Compound, Space group, experiment, Theory, Shear modulus μ [GPa], Young's modulus (Y) [GPa]
tetragonal CdMg2N2, I4/mmm, -, r2SCAN meta-GGA, 28, 76
In3TeS2Cl3, Cmc21, -, r2SCAN+rVV10, 12, 31
trigonal Fe3BiLa2O9, P3c1, -, r2SCAN+U, 75, 193
tetragonal beryllium tungstate, I41/amd, -, r2SCAN+U, 154, 392
orthorhombic Al2CuCsTe4, Ama2, -, r2SCAN+rVV10, 7.8, 20.7
hexagonal Au3GdO6, P63mc, -, r2SCAN meta-GGA, 26, 70
monoclinic VCrCa2O6, P21/c, -, r2SCAN+U, 107, 272
monoclinic ordered Mg0.5Cd0.25Zn0.25Te, Cm, -, r2SCAN+rVV10, 15, 41
Ti4TaN5, I4/m, -, r2SCAN meta-GGA, 194, 481
trigonal TiSc2N2, P-3m1, -, r2SCAN+D4, 74, 190
tetragonal In2ON, P4/mmm, -, r2SCAN meta-GGA, 63, 165
tetragonal Al2BaGe2, I4/mmm, -, r2SCAN meta-GGA, 24, 62
spinel lithium molybdate, -, -, DFT (PBEsol), 37, 95
trigonal ZrYONS, P-3m1, -, r2SCAN meta-GGA, 76, 194
trigonal TaTiLaO6, P312, -, r2SCAN meta-GGA, 58, 153
HfTaC2, Fd-3m, "HfTaC2 (alloy, Fm-3m): Young's modulus = 559.3 GPa", r2SCAN meta-GGA, 221, 530
orthorhombic AlY3C3, Pnma, -, r2SCAN meta-GGA, 55, 143
Al2BiP, I-42d, -, r2SCAN meta-GGA, 37, 94
orthorhombic Ti10O13N3, Cmcm, -, r2SCAN meta-GGA, 84, 220
triclinic Nb3O5F4, P1, -, r2SCAN+rVV10, 63, 160
hexagonal ScY2N2Cl, P63/mmc, -, r2SCAN meta-GGA, 72, 178
triclinic GaMnBiO5, P-1, -, r2SCAN+U, 66, 170
orthorhombic PbP2N4, Ama2, -, r2SCAN meta-GGA, 84.9, 215
monoclinic HgBa2F6, P21/c, -, r2SCAN meta-GGA, 18, 50